First-principles data

WC run on cubic strontium fluoride, (110) in-plane biaxial strain of +0.5% finished: V/N = 15.9 Å3/atom; vs measured: unstrained SrF2 (Fm-3m): volume = 15.54 Å³/atom (diffraction)
PBE run on Ti-W-Al compound TiWAl6 (P4/mmm), (001) in-plane biaxial strain of -1.6% finished: V/N = 15.0 Å3/atom